- NiCu3 in C2/m, monoclinic, +2.25% equibiaxial strain in (001): DFT (PBEsol) lattice constant a 8.474 Å, lattice constant b 2.562 Å, lattice constant c 4.238 Å, density 9.221 g/cm³, mean distance to the nearest neighbour 2.470 Å, shortest distance from Cu to its first shell of neighbours 2.464 Å
- ordered Sn0.75Ge0.25O2 in Pmm2, orthorhombic: DFT (PBE) lattice constant a 6.717 Å, lattice constant b 6.733 Å, lattice constant c 6.325 Å, density 6.465 g/cm³, mean distance to the nearest neighbour 2.004 Å
- NbW2Mo3 in C2/m, monoclinic: DFT (r2SCAN) lattice constant a 9.522 Å, lattice constant b 4.512 Å, lattice constant c 5.500 Å, density 12.86 g/cm³, mean distance to the nearest neighbour 2.744 Å, β of the conventional cell 125.1 °
- SnSi5Ge6 in Pm, monoclinic, ε_[100] = -0.8%, uniaxial: DFT (r2SCAN) lattice constant a 6.853 Å, lattice constant b 3.992 Å, lattice constant c 9.778 Å, density 4.314 g/cm³, mean distance to the nearest neighbour 2.408 Å, shortest distance from Si to its first shell of neighbours 2.355 Å
- Pt2Si in I4/mmm, -0.5% biaxial strain in the (001) plane: DFT (PBEsol) lattice constant a 3.910 Å, lattice constant c 5.981 Å, density 15.19 g/cm³, mean distance to the nearest neighbour 2.461 Å, shortest distance from Pt to its first shell of neighbours 2.461 Å, longest distance from Pt to its first shell of neighbours 2.991 Å [measured: unstrained Pt2Si (I4/mmm): density 16.268 g/cm³ (X-ray); unstrained Pt2Si (I4/mmm): a = 3.948, c = 5.963 Å (diffraction)]
- LaYSc2O6 in Pm, monoclinic, at p = 4.5 GPa: DFT (PBE) lattice constant a 5.944 Å, lattice constant b 3.610 Å, lattice constant c 6.203 Å, density 5.169 g/cm³, mean distance to the nearest neighbour 2.124 Å, shortest distance from Sc to its first shell of neighbours 1.949 Å
- RbNaVO3 in Cmcm, orthorhombic: PBE+U lattice constant a 5.945 Å, lattice constant b 11.12 Å, lattice constant c 5.589 Å
- HfSnS4 in P-4m2: DFT (PBEsol) lattice constant a 4.323 Å, lattice constant c 6.683 Å, density 5.657 g/cm³, mean distance to the nearest neighbour 2.497 Å
- LiPbN in P4_2/mmc, tetragonal, at p = 6 GPa: DFT (PBE) lattice constant a 3.730 Å, lattice constant c 6.843 Å, density 7.959 g/cm³, mean distance to the nearest neighbour 2.087 Å, shortest distance from Pb to its first shell of neighbours 2.531 Å, longest distance from Pb to its first shell of neighbours 2.531 Å
- In4PAsSb2 in R3m, rhombohedral, -1% equibiaxial strain in (0001): DFT (PBE) lattice constant a 4.449 Å, lattice constant c 44.41 Å, density 5.293 g/cm³, mean distance to the nearest neighbour 2.685 Å, shortest distance from P to its first shell of neighbours 2.581 Å, longest distance from P to its first shell of neighbours 2.677 Å
- MnCo6Pt in P4/mmm, tetragonal: DFT (PBEsol) (remark: doubtful) lattice constant a 3.529 Å, lattice constant c 7.055 Å, density 11.41 g/cm³, mean distance to the nearest neighbour 2.456 Å
- orthorhombic SiSe2 in Ibam, +3% biaxial strain in the (100) plane: r²SCAN+D3(BJ) lattice constant a 5.835 Å, lattice constant c 6.014 Å, density 3.536 g/cm³, mean distance to the nearest neighbour 2.293 Å, shortest distance from Si to its first shell of neighbours 2.293 Å, longest distance from Si to its first shell of neighbours 2.293 Å [measured: SiSe2 (Ibam): a = 5.76, b = 6.03, c = 9.76 Å (diffraction, on the paper's own axes); unstrained SiSe2 (Ibam): density 3.65 g/cm³]
- SnGe3S2Se2 in Pm, monoclinic, ε_[010] = +2.4%, uniaxial: rev-vdW-DF2 lattice constant a 4.246 Å, lattice constant b 3.966 Å, lattice constant c 11.05 Å, density 4.988 g/cm³, mean distance to the nearest neighbour 2.517 Å, shortest distance from Ge to its first shell of neighbours 2.401 Å
- Hf2N in P4_2/mnm, tetragonal, -1.2% equibiaxial strain in (110): DFT (PBEsol) lattice constant a 5.276 Å, lattice constant c 3.182 Å, density 13.91 g/cm³, mean distance to the nearest neighbour 2.197 Å, shortest distance from N to its first shell of neighbours 2.184 Å, longest distance from N to its first shell of neighbours 2.221 Å
- K4PtNiH4 in P4/mmm, tetragonal: DFT (PBEsol) lattice constant a 4.025 Å, lattice constant c 11.98 Å, density 3.543 g/cm³, mean distance to the nearest neighbour 2.075 Å
- MnZnOS in P3m1, trigonal, ε_[0001] = -0.75%, uniaxial: DFT (PBE) lattice constant a 3.656 Å, lattice constant c 5.774 Å, density 4.184 g/cm³, mean distance to the nearest neighbour 2.112 Å, shortest distance from Mn to its first shell of neighbours 2.155 Å, longest distance from Mn to its first shell of neighbours 2.155 Å
- GeSi2N4 in Pm, monoclinic, -1.5% equibiaxial strain in (010): DFT (PBE) lattice constant a 7.668 Å, lattice constant b 3.004 Å, lattice constant c 7.698 Å, density 3.984 g/cm³, mean distance to the nearest neighbour 1.743 Å, shortest distance from Ge to its first shell of neighbours 1.812 Å
- Pb6OTe5 in C2/m, -1.2% biaxial strain in the (001) plane: DFT (PBE) lattice constant a 23.22 Å, lattice constant b 4.500 Å, lattice constant c 7.888 Å, density 8.066 g/cm³, mean distance to the nearest neighbour 2.947 Å, shortest distance from O to its first shell of neighbours 2.322 Å
- La2LuAlO6 in C2/m, monoclinic, ε_[010] = -2.4%, uniaxial: DFT (r2SCAN) lattice constant a 9.755 Å, lattice constant b 5.482 Å, lattice constant c 5.712 Å, density 7.573 g/cm³, mean distance to the nearest neighbour 2.035 Å, shortest distance from O to its first shell of neighbours 1.889 Å
- Fe2PtNi in P4mm, tetragonal, ε_[001] = +3%, uniaxial: DFT (PBEsol) lattice constant a 2.586 Å, lattice constant c 22.10 Å, density 12.32 g/cm³, mean distance to the nearest neighbour 2.536 Å, shortest distance from Fe to its first shell of neighbours 2.511 Å, longest distance from Fe to its first shell of neighbours 2.681 Å
- La2Y2Si3 in P-6m2, at 1.5 GPa: DFT (r2SCAN) lattice constant a 4.739 Å, lattice constant c 11.09 Å, density 4.157 g/cm³, mean distance to the nearest neighbour 2.765 Å, shortest distance from Y to its first shell of neighbours 2.736 Å, longest distance from Y to its first shell of neighbours 2.999 Å
- HfSnS2Se2 in Pm, monoclinic, ε_[001] = +2%, uniaxial: PBE+D3(BJ) lattice constant a 5.945 Å, lattice constant b 3.654 Å, lattice constant c 6.672 Å, density 5.949 g/cm³, mean distance to the nearest neighbour 2.581 Å, shortest distance from Hf to its first shell of neighbours 2.489 Å
- Fe2PtNi5 in Pmm2, orthorhombic, ε_[001] = +3%, uniaxial: DFT (PBEsol) lattice constant a 3.533 Å, lattice constant b 3.534 Å, lattice constant c 14.59 Å, density 10.94 g/cm³, mean distance to the nearest neighbour 2.486 Å, shortest distance from Ni to its first shell of neighbours 2.476 Å
- NiAs-type PdSb: DFT (PBE) lattice constant a 4.137 Å, lattice constant c 5.691 Å, density 8.983 g/cm³, mean distance to the nearest neighbour 2.780 Å, shortest distance from Sb to its first shell of neighbours 2.780 Å, longest distance from Sb to its first shell of neighbours 2.780 Å [measured: a = 4.075, c = 5.591 Å (diffraction), density 9.41 g/cm³ (sudburyite, X-ray density)]